Computed values

| Crystal | Space group | Case | Functional | Remark | Result | experimental value |
|---|---|---|---|---|---|---|
| CHfNTi | #123 | +0.8% uniaxial strain along [001] | r2SCAN | - | mean atomic volume 11.1 Å^3/atom | - |
| Co$_{11}$Rh | #25 | +4.5% biaxial strain in the (100) plane | PBEsol | - | mean atomic volume 11.3 Å^3/atom | - |
| epsilon-FeSi | P213 | +2% biaxial strain in the (111) plane, other dimensions held | GW (G0W0 from PBE) | doubtful: the step to a band edge, which was taken from another method's bands, may not hold here | calculated direct gap E$_g$,dir 0.295 eV | unstrained FeSi (P213): smallest direct gap 0.08 eV (single crystal, 4.2 K, infrared reflectivity and THz spectroscopy) |
| As$_4$Cu$_4$Mn$_5$ | #12 | - | PBE | - | a 13.87 Å; b 3.724 Å; c-axis lattice parameter 9.902 Å; β (conventional cell) 134.3 deg | - |
| CV$_2$ | #164 | +1.5% biaxial strain in the (0001) plane | PBEsol | - | DOS within ~0.2 eV of E$_F$ 0.582 states/eV per atom; mean Fermi speed 2.172 10⁵ m/s; energy difference ΔE with respect to the unstrained lattice 8.084 meV per atom; ⟨σ$_∥$⟩ (tension positive) 7.832 GPa | - |
| Zn2SSe | P3m1 | at 2 GPa | GW (G0W0 from PBE) | - | calculated direct gap E$_g$,dir 2.589 eV | - |
| AgBr$_5$Li$_4$ | #139 | at 0.5 GPa | B3LYP | - | calculated band gap 3.34 eV | - |
| AsNbSe$_4$ | #65 | - | AM05 | - | heat of formation -0.23 eV/atom | - |
| Bi$_2$GeSe$_2$Te$_2$ | #160 | - | PET-MAD-S 1.6 (machine-learned potential) | - | G$_H$ 11.77 GPa; modulus of elasticity (Hill average) 31.82 GPa; c$_{11}$ 52.37 GPa; c$_{12}$ 27.62 GPa; c$_{13}$ 30.27 GPa; c$_{33}$ 42.16 GPa | - |
| NaZnP | P63mc | - | PET-MAD-S 1.6 (machine-learned potential) | - | G$_H$ 21.47 GPa; modulus of elasticity (Hill average) 54.77 GPa; c$_{11}$ 127.5 GPa; c$_{12}$ 31.95 GPa; c$_{13}$ 7.92 GPa; c$_{33}$ 54.75 GPa | - |
| trigonal Te | P3121 | - | revPBE | doubtful: it relaxed to a cell whose proportions differ from the given one's by over 8% | K$_0$ 10 GPa | bulk modulus 23 GPa (298 K) |
| K$_2$MnS$_2$ | #72 | - | PBEsol | - | distance from S to its farthest first-shell neighbor 2.405 Å | - |
| ordered In$_{0.5}$Ga$_{0.25}$Al$_{0.25}$P | #115 | +1% biaxial strain in the (001) plane, other dimensions held | GFN1-xTB (tight binding) | - | energy difference ΔE with respect to the unstrained lattice 2.300 meV per atom; ⟨σ$_∥$⟩ (tension positive) 1.508 GPa | - |
| Ag2CoPb | Fm-3m | - | PBE | not the ground state | magnetic moment 0.38 Bohr magnetons per atom | - |
| AlB2-type B$_2$Sc | #191 | at 3 GPa | LDA | - | mean atomic volume 9.4 Å^3/atom | B2Sc (P6/mmm) at ambient pressure: volume 10.08 Å³/atom (diffraction) |
| fluorite O$_2$Si | - | - | MACE-MPA-0 (machine-learned potential) | - | total energy with respect to the P43212 structure 1159 meV per atom | - |
| CN$_2$NbW$_2$ | #6 | - | r2SCAN | - | DOS within ~0.4 eV of E$_F$ 0.350 states/eV per atom | - |
| Ca3AsBr3 | Pm-3m, #221 | - | LDA | - | heat of formation -2.07 eV/atom | - |
| double perovskite AgCs$_2$F$_6$In | #225 | +1.5% uniaxial strain along [001] | r2SCAN | - | theoretical density 5.358 g/cm³; mean NN distance 2.345 Å; min. Ag–1NN distance 2.416 Å; distance from Ag to its farthest first-shell neighbor 2.501 Å; avg. transverse strain ε$_T$ -0.474 % | - |
| ordered InTe$_{0.5}$S$_{0.5}$ | #69 | - | PBE | - | mean atomic volume 30.9 Å^3/atom | - |
| Hf$_2$O$_8$TaW | #65 | -3% biaxial strain in the (001) plane | PBE | - | calculated band gap 0.00 eV | - |
| ordered Si$_{0.375}$Ge$_{0.625}$ | #8 | - | PBEsol | doubtful: the gap is so narrow that the bands may be crossed or inverted | calculated direct gap E$_g$,dir 0.109 eV | - |
| ordered MoS$_{0.5}$Se$_{1.5}$ | #164 | +1.5% biaxial strain in the (0001) plane | rVV10 | - | mean atomic volume 21.0 Å^3/atom | - |
| ordered Cd$_{0.5}$Zn$_{0.5}$SnO$_2$ | #25 | - | r²SCAN+D3(BJ) | - | DOS within ~0.2 eV of E$_F$ 0.104 states/eV per atom | - |